Computed values

- trigonal HgCd5S3Se3 [#156], neutral Se vacancy (next to 1 Cd and 3 Hg), simulation box of 48 atoms: HSE06 theoretical max. energy gap near EF 1.046 eV, theoretical ε(lowest unoccupied) − ε(highest occupied) 1.046 eV
- GaAlNAs [Cm], neutral Al vacancy (next to 3 N), 36-atom cell, from the pure elements: PBEsol formation energy 4.0 eV
- monoclinic Ni4Pt3Co2Fe3 [#6], neutral Ni vacancy (next to 2 Co, 4 Fe and 6 Ni), simulation box of 24 atoms: PBEsol+DMFT maximum dynamically screened moment of a d shell in the paramagnetic state 2.680 Bohr magnetons, largest instantaneous d-shell magnetic moment 2.863 Bohr magnetons
- CoNiGe4 [Fmmm], Sn substituting for Ge, 1 in 16: PBEsol substitutional energy 0.4 eV
- Ga7Te10 [R32], Cu substituting for Te (site 1 of 5), 1 in 20: LDA (remark: doubtful: it includes the strain energy of another functional's geometry) substitutional energy 2.4 eV
- NiC2N2S2 [C2/m], Pt substituting for Ni, 1 in 4: HISS theoretical max. energy gap near EF 3.167 eV, theoretical ε(lowest unoccupied) − ε(highest occupied) 3.167 eV, total spin moment ms of the cell 6 Bohr magnetons, largest single-site spin moment (m_max) 1.647 Bohr magnetons; vs experiment: undoped NiC2N2S2 (C2/m): band gap = 2.5 eV (powder, diffuse reflectance)
- HfMoN2 [P-6m2]: PBEsol ΔEf -1.1 eV atom⁻¹
- orthorhombic CuPdLa2 [#38]: PET-OMat-S (machine-learned potential) wavenumber of the lowest-lying optical phonon at the Brillouin zone centre (negative if imaginary) 67.63 cm-1
- trigonal VNbI6 [#162], neutral H interstitial defect, simulation box of 24 atoms: PBE0 total spin moment ms of the cell 7 Bohr magnetons, largest single-site spin moment (m_max) 2.556 Bohr magnetons
- defect chalcopyrite CdAl2S4 [I-4], neutral Al vacancy (site 1 of 2), 35-atom cell, from the pure elements: SevenNet-0+D3(BJ) (machine-learned potential) formation energy 5.4 eV
- tetragonal SnHf5Sb2 (101) surface [#140], 5.0 Å thin film: PBEsol surface energy 1.3 J m-2
- tetragonal UNCl (100) surface [#129], 15.3 Å thin film: PBEsol+SOC (remark: doubtful) DOS near EF (about ±0.2 eV) 1.569 states/eV per atom
- monoclinic Zn2HgMgS4 [#8]: PBEsol ΔEf -0.8 eV atom⁻¹
- monoclinic Nb2ZrTe6 [#12], two-dimensional structure, number of layers: 1: HSEsol theoretical bandgap 0.0 eV
- Sn5Si [Cmc21]: PBEsol D_calc 4.959 g cm⁻³, average nearest-neighbor distance 2.682 Å, a 4.479 Å, b lattice parameter 12.49 Å, lattice constant c 14.88 Å, mean separation ⟨d⟩ between silicon and its 4 closest neighbors 2.640 Å
- monoclinic BeP2 [#14]: PBEsol theoretical direct band gap 0.946 eV